{"compound": "tetragonal Na3SbS4", "experiment": "a = 7.16, c = 7.291 Å (tetragonal, powder, structural analysis from earlier work)", "method": "optB86b-vdW", "a-axis length [Å]": 7.104, "unit-cell parameter c [Å]": 7.247}
{"compound": "B2 CoAl", "method": "revPBE", "average volume per atom [Å^3/atom]": 12}
{"compound": "KB6", "space_group": "Pm-3m", "method": "PBE0", "ΔHf [eV atom⁻¹]": 0.0}
{"compound": "ReO3-type ScF3", "method": "DFT (r2SCAN)", "calculated Eg [eV]": 7.0}
{"compound": "Nb4AlC3 MAX phase", "method": "r2SCAN0", "average volume per atom [Å^3/atom]": 13}
{"compound": "tetragonal LiLuF4", "method": "SCAN", "average volume per atom [Å^3/atom]": 11}
{"compound": "tetragonal LiOH", "space_group": "#129", "method": "DFT-PBEsol", "calculated min. direct gap [eV]": 4.05}
{"compound": "hexagonal ReB4", "space_group": "#194", "method": "DFT (LDA)", "elastic stiffness c33 [GPa]": 1077, "elastic stiffness c44 [GPa]": 195, "elastic stiffness c66 [GPa]": 236}
{"compound": "α-Fe2O3", "space_group": "#167", "experiment": "volume 10.06 Å³/atom (diffraction)", "method": "optB86b-vdW", "average volume per atom [Å^3/atom]": 10}
{"compound": "rhombohedral Co3Sn2S2", "space_group": "#166", "experiment": "a = 5.367 Å (rhombohedral)", "method": "r2SCAN+D4", "a-axis length [Å]": 5.338, "unit-cell parameter c [Å]": 12.964}
{"compound": "Ba2V2Te2O11", "space_group": "P21/m", "method": "r2SCAN+D4", "ΔHf [eV atom⁻¹]": -2.4}
{"compound": "orthorhombic perovskite ScAlO3", "experiment": "bulk modulus 218 GPa (isothermal equation of state from diffraction to 5.2 GPa)", "method": "SCAN", "compression modulus [GPa]": 236}
{"compound": "TiMn2 Laves phase", "experiment": "a = 4.826, c = 7.924 Å (MgZn2 type (C14))", "method": "rev-vdW-DF2", "a-axis length [Å]": 4.696, "unit-cell parameter c [Å]": 7.769}
{"compound": "B2 CsI", "experiment": "static permittivity 6.31", "method": "revPBE+D3", "εs": 8}
{"compound": "rock-salt RbBr", "space_group": "Fm-3m", "experiment": "a = 6.87 Å (NaCl structure)", "method": "revPBE+D3", "a-axis length [Å]": 6.957}
{"compound": "orthorhombic GeS2", "method": "PBE0", "remark": "it relaxed far from the starting structure", "calculated min. direct gap [eV]": 4.34}
{"compound": "Y3Fe5O12", "space_group": "Ia-3d", "experiment": "a = 12.376 Å", "method": "DFT (LDA)", "a-axis length [Å]": 12.087}
{"compound": "trigonal CaZn2N2", "space_group": "#164", "method": "DFT (r2SCAN)", "average volume per atom [Å^3/atom]": 12}
{"compound": "orthorhombic TlPbI3", "space_group": "#63", "method": "optB88-vdW", "ΔHf [eV atom⁻¹]": -0.7}
{"compound": "perovskite KCoF3", "space_group": "#221", "method": "B3LYP", "remark": "the highest polar mode's", "zone-center transverse-optic mode frequency ωTO [cm⁻¹]": 217}
{"compound": "Ca2Mg5Si8O22(OH)2", "space_group": "C2/m", "method": "r2SCAN0", "calculated Eg [eV]": 8.2}
{"compound": "tetragonal BiOI", "system": "lattice parameters and atomic positions from r2SCAN+rVV10", "experiment": "band gap 1.74 eV (matlockite, indirect)", "method": "r2SCAN0", "calculated Eg [eV]": 3.2}
{"compound": "bcc Na", "experiment": "shear modulus 2.53 GPa, Young's modulus 6.8 GPa (bcc), Poisson's ratio 0.32 (polycrystal), C11 7.59 GPa (bcc), C12 6.33 GPa (bcc)", "method": "vdW-DF3-opt2", "orientation-averaged shear modulus G [GPa]": 2.57, "E (polycrystalline average) [GPa]": 6.99, "Poisson's ratio of a randomly oriented polycrystal": 0.358, "elastic stiffness c11 [GPa]": 9.0, "elastic stiffness c12 [GPa]": 7.9, "elastic stiffness c13 [GPa]": 7.9}
{"compound": "monoclinic As2Te3", "experiment": "band gap 1.0 eV (298 K)", "method": "PBE0", "calculated Eg [eV]": 1.2}